Simulation summary

Crystal, Space group, System, experiment, Method, Result
Ag2As2FeMn3Ni3O24P4Pd, C2, -, -, r2SCAN+U, net magnetization 0.00 μ_B/atom
Ni3PdCd2Ga2, P4/mmm, spin-orbit: if heavy, -, r2SCAN, "r2SCAN logarithmically averaged phonon energy ħω_log, with the spin-orbit coupling correction if any 11.6 meV; λep⟨(ħω)²⟩ in r²SCAN, including any correction for spin–orbit coupling 67 meV²"
Fe2HgO4, Fd-3m, -, -, r2SCAN+U, net magnetization 0.00 μ_B/atom
Cu3S2Se2, I2_13, -, -, r2SCAN, volume per atom 21.1 Å3/atom
hexagonal CW, -, -, bulk modulus 384 GPa (multi-anvil XRD equation of state), r2SCAN, compression modulus 404 GPa
AlCu4Si, Amm2, -, -, r2SCAN, compression modulus 151 GPa
As2CdGe4, I4_1/amd, -, -, r2SCAN, calculated band-gap energy 0.00 eV
B6CoMgNb, Pmma, spin-orbit: if heavy, -, isotropic Eliashberg theory in r2SCAN, Tc from the isotropic Eliashberg equations using r2SCAN with any SOC correction applied 0.3 K
YTiO3, P21, -, "YTiO3 (phase not stated): saturation moment per atom 0.168 μB (single crystal, 4.2 K)", r2SCAN+U, net magnetization 0.00 μ_B/atom
Hf4N15Sc8ZnZr2, I4/m, -, -, r2SCAN, width of the transparency window above the lowest plasmon 0.60 eV; spectral width of the hyperbolic region 0.00 eV; C* value in CIELAB colour space 46; L* value 39; a* 44; b* (yellowness/blueness) -14
BaNiO7P2, Pnma, -, -, r2SCAN+rVV10, volume per atom 13.3 Å3/atom
AsFePd, P2_1/m, -, -, r2SCAN, calculated band-gap energy 0.00 eV
Ca4NiO5, C2/m, (201)-oriented surface, -, r2SCAN, specific surface energy 0.90 J/m²
MnBe2, P63/mmc, -, -, r2SCAN, compression modulus 104 GPa
Mo8NO15, P-1, -, -, "r2SCAN, from the optical spectrum", conduction-electron plasma energy 2.24 eV
GaSn2Ta5, I4/mcm, (112)-oriented surface, -, r2SCAN, WF 4.04 eV